Ni2ZnGa (Fm-3m), (110) surface, sites: 1 by RPA, on RPBE's structures → adsorption energy of H in the RPA -0.52 eV, adsorption energy of CH3 in the RPA 0.67 eV, adsorption energy of H less that of CH3 in the RPA -1.19 eV
Tb5Ag2Sb (I4/mcm) by r2SCAN+rVV10 → formation energy -0.53 eV per atom
Li2MgO2 (P42/nmc) by r2SCAN meta-GGA → shear modulus 61 GPa, Young's modulus 150 GPa
Ni6Zn3Al2Ge3 (Ia-3) by r2SCAN meta-GGA → net magnetic moment 0.00 μB per atom
L12 VCo3 by r2SCAN meta-GGA → volume 10.8 Å³ per atom [expt.: VCo3 (P6/mmm): volume 11.21 Å³/atom (diffraction)]
ScInSe2 (P6_3/mmc), (0001) surface by r2SCAN meta-GGA → ionization potential 4.54 eV
Li3CuAl2O4F2 (P-3m1) by HSE06 hybrid DFT → calculated band gap 3.30 eV
Hf2NSe2 (R-3m) by vdW-DF-cx → volume 18.0 Å³ per atom
Bi2Se2S (Pnma) by DD-r2SCANH with spin-orbit coupling → excess of the least direct gap over the band gap by DD-r2SCANH 0.03 eV
RbKW2O6 (Fm-3m) by r2SCAN meta-GGA → bulk modulus 223 GPa
SrLa2Al3O9 (P4/mmm) by r2SCAN meta-GGA (remark: the magnetic order is undecided) → net magnetic moment 0.07 μB per atom
Mn2Co3Pd7 (P-3m1) by r2SCAN meta-GGA → shear modulus 62 GPa, Young's modulus 163 GPa